1. CdZn3O4 [P3m1]: DFT-PBEsol (remark: doubtful: the gap is so narrow that the bands may be crossed or inverted) theoretical lowest direct bandgap 0.132 eV [experiment: CdZn3O4 (alloy, P63mc): band gap 2.46 eV (film, near-band-edge luminescence)]